Calculated properties

Task: estimate the PBEsol result for ordered Ga0.5Al0.5N [R3m, no. 160] (at 4.5 gigapascals).
Answer: volume 11 Å³ per atom

Task: estimate the PBE result for sellaite (MgF2).
Answer: volume 11 Å³ per atom
As measured, it has a volume of 10.88 Å³/atom (diffraction).

Q: What does PBE give for ordered Si0.5Ge0.5 [P-6m2, no. 187]?
A: The volume is 22 Å³ per atom.

Task: estimate the PBE result for LiGa2 intermetallic [Fm-3m, no. 225].
Answer: volume 18 Å³ per atom

Task: estimate the PET-OMAD-S+D3(BJ) (machine-learned potential) result for zinc-blende BeSe [F-43m, no. 216].
Answer: volume 16 Å³ per atom

Q: What does PET-OMAD-S (machine-learned potential) give for ScYGaN3 [P3m1]?
A: The volume is 12 Å³ per atom.

Q: What does r2SCAN give for gray tin (Sn)?
A: The volume is 35 Å³ per atom.
In the lab, it shows a volume of 34.19 Å³/atom (diffraction).

Q: What does PET-OMat-S (machine-learned potential) give for ZnTe [F-43m]?
A: The volume is 30 Å³ per atom.
In experiments on it, the volume is 28.08 Å³/atom (diffraction).

Q: What does PET-MAD-S 1.6 (machine-learned potential) give for Pb2ZnSe2Te [I4/mmm, no. 139]?
A: The volume is 28 Å³ per atom.

Task: estimate the MACE-MPA-0 (machine-learned potential) result for the zinc oxide ZnO [F-43m, no. 216] (uniaxial strain ∥ [110]: +1.2%).
Answer: volume 12 Å³ per atom
Experimentally, unstrained ZnO (P63mc) has a volume of 11.80 Å³/atom (diffraction).

Q: What does EAM (force field) give for β1-Cu3Al [Fm-3m] (at 15 GPa)?
A: The volume is 11 Å³ per atom.

Q: What does PBEsol give for fluorite CaF2 ((001) biaxial strain, ε = -1%)?
A: The volume is 13 Å³ per atom.
In experiments on unstrained CaF2 (Fm-3m), the volume is 13.59 Å³/atom (298 K, diffraction).

Task: estimate the LAK result for HfTi3 [Pm-3m].
Answer: volume 20 Å³ per atom

Task: estimate the r2SCAN result for TiTaW2 [P4mm].
Answer: volume 17 Å³ per atom

Q: What does LDA give for BeZnSeTe [P3m1, no. 156] ((0001) biaxial strain, ε = +1.5%)?
A: The volume is 22 Å³ per atom.

Task: estimate the PBEsol result for α-Mg ((0001) biaxial strain, ε = +3%).
Answer: volume 23 Å³ per atom
In the lab, unstrained Mg (P63/mmc) shows a volume of 23.79 Å³/atom (diffraction).

Task: estimate the r2SCAN result for the titanium sulfide TiS2 [I41/amd, no. 141].
Answer: volume 20 Å³ per atom
Experiment gives TiS2 (C2/m) a volume of 39.12 Å³/atom (diffraction).

Q: What does LDA give for LuRu [Pm-3m]?
A: The volume is 17 Å³ per atom.
When it is measured, the volume is 18.45 Å³/atom (diffraction).

Task: estimate the r2SCAN result for delafossite LaCuO2 (at 4 gigapascals).
Answer: volume 17 Å³ per atom
In experiments on LaCuO2 (R-3m) at ambient pressure, the volume is 18.10 Å³/atom (diffraction).

Q: What does EAM (force field) give for AlCu intermetallic [R-3m, no. 166] (remark: doubtful: it relaxed to a cell whose proportions differ from the given one's by over 8%)?
A: The volume is 14 Å³ per atom.
Experimentally, AlCu (C2/m) has a volume of 14.03 Å³/atom (diffraction).

Q: What does PET-OMat-S (machine-learned potential) give for TiWMoNi intermetallic [F-43m, no. 216]?
A: The volume is 15 Å³ per atom.

Q: What does MEAM (force field) give for rock-salt TiC [Fm-3m, no. 225] ((110) biaxial strain, ε = -0.8%)?
A: The volume is 11 Å³ per atom.
In experiments on unstrained TiC (Fm-3m), the volume is 10.13 Å³/atom (diffraction).

Q: What does PET-OMAD-S (machine-learned potential) give for Mg4Ag4Bi3Sb [P-43m]?
A: The volume is 24 Å³ per atom.

Q: What does PET-OMat-S (machine-learned potential) give for NiSi2 [Fm-3m] (-1.5% uniaxial strain along [001])?
A: The volume is 13 Å³ per atom.
In experiments on unstrained NiSi2 (Fm-3m), the volume is 13.17 Å³/atom (diffraction).

Q: What does PBEsol give for PdAsS [P213, no. 198]?
A: The volume is 17 Å³ per atom.
Measurements on it find a volume of 17.56 Å³/atom (diffraction).

Task: estimate the PBEsol result for the lanthanum aluminum oxide LaAlO3 [P-6m2, no. 187].
Answer: volume 16 Å³ per atom
As measured, LaAlO3 (Pm-3m) has a volume of 11.08 Å³/atom (diffraction).

Q: What does PBEsol give for ordered Sc0.25In0.25Al0.5N [R3m, no. 160]?
A: The volume is 10 Å³ per atom.

Q: What does PBEsol give for InBP2 [P3m1, no. 156]?
A: The volume is 18 Å³ per atom.

Task: estimate the PET-OMAD-S (machine-learned potential) result for L12 NbZn3.
Answer: volume 15 Å³ per atom
Measurements on it find a volume of 15.22 Å³/atom (diffraction).

Q: What does MACE-MPA-0 (machine-learned potential) give for rock-salt BaTe (uniaxial strain ∥ [110]: +0.75%)?
A: The volume is 45 Å³ per atom.
When unstrained BaTe (Fm-3m) is measured, the volume is 42.62 Å³/atom (diffraction).

Task: estimate the PET-OMAD-S (machine-learned potential) result for cubic KTaO3 (uniaxial strain ∥ [001]: -3%).
Answer: volume 12 Å³ per atom
Experiment gives unstrained KTaO3 (Pm-3m) a volume of 12.69 Å³/atom (298 K, diffraction).

Q: What does PBEsol give for the barium cadmium oxide BaCdO2 [P4/mmm, no. 123]?
A: The volume is 17 Å³ per atom.
As measured, BaCdO2 (Pnma) has a volume of 16.86 Å³/atom (diffraction).